Computed values

When rock-salt aluminum antimonide [Fm-3m, #225] is calculated with hybrid DFT (HSE06), the calculated band gap is 0.0 eV. Experimentally, AlSb (zincblende, F-43m) has a band gap of 1.62 eV.
When AlAu2In3Sb6 [C222, #21] is calculated with HSEsol, the calculated band gap is 0.0 eV.
We ran DFT (PBE) on Al5InN6 [R32, #155] and found that its calculated band gap is 2.1 eV.
We ran DFT (PBEsol) on Sn2Au3Ni3 [R-3m, #166] (+0.75% (11-20) biaxial strain) and found that its calculated band gap is 0.0 eV.
When HfZr4O10 [I4/m] (-0.75% biaxial strain in the (001) plane) is calculated with HSE06@PBE, the calculated band gap is 5.4 eV.
We ran HSE03 on KLiTe [P4/nmm] (-2% biaxial strain in the (001) plane) and found that its calculated band gap is 3.0 eV.
When TaZrHf2O8 [Amm2, #38] (ε_[010] = -4.5%, uniaxial) is calculated with DFT (PBE), the calculated band gap is 0.0 eV.
We ran DFT (r2SCAN) on RbLaTiO4 [I4mm] and found that its calculated band gap is 2.9 eV.
When GaIn3O6 [R3, #146] (+2.4% (11-20) biaxial strain) is calculated with HSEsol, the calculated band gap is 2.7 eV.
We ran GW (G₀W₀@LDA) on wurtzite beryllium sulfide (pressurized to 5 GPa) and found that its calculated band gap is 5.0 eV. Measurements on BeS (F-43m) at ambient pressure find a band gap of 5.5 eV.
When AlIn4N5 [R-3m, #166] is calculated with DFT (PBEsol), the calculated band gap is 0.6 eV.
We ran hybrid DFT (HSE06) on LuLaMgO4 [I4mm, #107] and found that its calculated band gap is 4.4 eV.
When In2SbAs [Pmm2, #25] is calculated with hybrid DFT (HSE06), the calculated band gap is 0.0 eV. When InAs0.50Sb0.50 (alloy, zinc blende, F-43m) is measured, the band gap is 0.11 eV (film, 5 K, magneto-infrared transmission).
We ran DFT (PBEsol) on cubic sodium antimonide and found that its calculated band gap is 0.5 eV. Experimentally, Na3Sb (α, P63/mmc) has a band gap of 1.1 eV.
When TlKCl2 [P-3m1, #164] is calculated with RPBE, the calculated band gap is 3.9 eV.
When Al3Ga2InN6 [Cm, #8] (-2.4% (010) biaxial strain) is calculated with HSE06@PBE, the calculated band gap is 3.5 eV.
We ran DFT (PBE) on ZrHf3C4 [P4/mmm, #123] (at the lattice parameters of Hf3TiC4) and found that its calculated band gap is 0.0 eV.
When BiAgSeTe [R3m, #160] (+2.4% (11-20) biaxial strain, out-of-plane dimension fixed) is calculated with HSE06@PBE, the calculated band gap is 1.2 eV.
When Ta [Im-3m] is calculated with SCAN, the calculated band gap is 0.0 eV. As measured, it has a band gap of 0 eV (a metal, no gap).
When NiPd2MoGe2 [P-4m2, #115] (-2.4% (100) biaxial strain) is calculated with SCAN, the calculated band gap is 0.0 eV.
We ran DFT (PBEsol) on AuAgS [Fddd, #70] (-2.4% (001) biaxial strain) (remark: doubtful: the gap is so narrow that the bands may be crossed or inverted) and found that its calculated band gap is 0.1 eV.
We ran r2SCAN0 on Mg6SiO8 [P63mc] and found that its calculated band gap is 3.1 eV.
We ran DFT (PBE) on NiCo4Fe5 [Cmmm, #65] and found that its calculated band gap is 0.0 eV.
When SnRe3S6Se2 [Pm, #6] is calculated with DFT (LDA), the calculated band gap is 0.0 eV.